DFT results

Task: estimate the MACE-MPA-0 (machine-learned potential) result for Sr5CaSe6 (P-62m).
Answer: formation energy per atom -1.95 eV atom⁻¹

Task: estimate the GGA-PBEsol result for a Mn₃Co₂(110) slab (#12) (8.8 Å slab) (remark: doubtful).
Answer: WF 4.44 eV

Q: What does GGA-PBEsol give for a tetragonal Heusler Rh₂CoSb(100) slab (5.9 Å slab)?
A: The total magnetic moment per atom is 0.48 μB per atom.

Task: estimate the MACE-MPA-0 (machine-learned potential) result for a Cu₂HgGeS₃Se(010) slab (#8) (3.9 Å slab).
Answer: specific surface energy 0.34 J m⁻²

Q: What does r²SCAN give for neutral Ru on the Mg site (Ru_Mg) (10-fold site) in Mg₃Y₄Ru₂ (#10) (supercell of 36 atoms)?
A: The density of states within about 0.4 eV of the Fermi energy is 0.729 states/eV per atom.

Q: What does TASK give for a Ti-on-Sc substitution (Ti_Sc) in ScAgSe₂ (#164) (1-in-9 replacement)?
A: The M_tot per cell is 1 μB and the highest spin magnetic moment among all atomic sites is 0.982 μB.

Task: estimate the r²SCAN result for a neutral vacant Te site (Va_Te) (site 2 of 2) in Hf₃Se₄Te₂ (#156) (supercell of 36 atoms).
Answer: density of states within about 0.4 eV of the Fermi energy 0.249 states/eV per atom

Q: What does r2SCAN+D3(BJ)-ATM give for Sn substituting for Sc (site 3 of 4) in Sc5In3N8 (P2/m) (1 in 10)?
A: The calculated largest energy gap near the Fermi level is 1.538 eV and the calculated E_LUMO − E_HOMO is 0.000 eV.

Task: estimate the r²SCAN result for a neutral vacant W site (Va_W) in W₂Ir₉Pt (#123) (supercell of 48 atoms).
Answer: average outward movement of the atoms coordinating the defect site -0.003 Å and max. displacement of host atoms 0.069 Å

Task: estimate the MACE-MPA-0 (machine-learned potential) result for a Cr-on-Al substitution (Cr_Al) in MoSi2-type Au₂Al (1-in-9 replacement).
Answer: ΔE_sub 1.09 eV

Task: estimate the optB86b-vdW result for NaH₄O₂I (#2).
Answer: calculated largest energy gap near the Fermi level 3.639 eV and calculated E_LUMO − E_HOMO 3.639 eV

Task: estimate the r2SCAN+SOC result for a neutral vacant Al site (Va_Al) in Y₃NiCu₂Al₃ (#157) (27-atom host supercell, chemical potentials taken from the elemental phases) (remark: doubtful: it includes the strain energy of another functional's geometry).
Answer: defect formation energy 2.31 eV

Task: estimate the SOGGA result for ordered MgTe₀.₅S₀.₅ (#65).
Answer: calculated electronic band gap 2.20 eV

Task: estimate the LDA result for a two-dimensional (2D) nanosheet of 1T-hafnium(IV) sulfide (#164) (3 layers thick).
Answer: me* 0.44 m_e

Task: estimate the HSE result for neutral Ga on the In site (Ga_In) (site 1 of 2) in ordered In₀.₇₅Ga₀.₂₅P (#121) (supercell of 32 atoms).
Answer: calculated largest energy gap near the Fermi level 1.573 eV and calculated E_LUMO − E_HOMO 1.573 eV
In the lab, In0.75Ga0.25P (P63mc) shows a band gap of 1.6 eV (nanostructure, 10 K, photoluminescence assigned to band-to-band emission).

Task: estimate the TM result for a sheet of ThOHCl (R-3m) (3 layers).
Answer: conduction band minimum below the vacuum level 3.93 eV

Q: What does r²SCAN give for a Ti-on-Ca substitution (Ti_Ca) in Ca₂PtNi₃ (#166) (1-in-8 replacement)?
A: The ΔE_sub is 0.47 eV.

Q: What does LDA give for a CoSn₄(100) slab (#125) (9.3 Å slab)?
A: The density of states within about 0.2 eV of the Fermi energy is 0.722 states/eV per atom.

Task: estimate the WC result for KMnCl₃ (potassium manganese trichloride) (#127) (remark: not the ground state; doubtful: it includes the strain energy of another functional's geometry).
Answer: formation energy per atom -1.42 eV atom⁻¹
In the lab, KMnCl3 (phase not stated) shows a formation enthalpy of -223.4 kcal/mol (298 K, solution calorimetry).

Q: What does GGA-PBEsol give for MgLa₂FeS₆ (#148)?
A: The density of states within about 0.4 eV of the Fermi energy is 0.481 states/eV per atom, the spin polarisation near the Fermi level is -65.86 % and the highest spin magnetic moment among all atomic sites is 1.514 μB.

Task: estimate the HSE result for KLaSiS₄ (#4).
Answer: calculated largest energy gap near the Fermi level 3.736 eV and calculated E_LUMO − E_HOMO 3.736 eV

Q: What does r²SCAN give for a Se-on-B substitution (Se_B) (site 4 of 4) in W₃CrB₄ (#1) (1-in-16 replacement)?
A: The ΔE_sub is 5.16 eV.

Task: estimate the r²SCAN result for a neutral vacant Rh site (Va_Rh) (site 2 of 2) in RuRh₃Al₄ (#47) (supercell of 32 atoms).
Answer: density of states within about 0.4 eV of the Fermi energy 0.216 states/eV per atom

Q: What does GGA-PBEsol give for neutral As on the Co site (As_Co) in Sc₅Co₂As (#69) (supercell of 32 atoms)?
A: The density of states within about 0.4 eV of the Fermi energy is 0.935 states/eV per atom.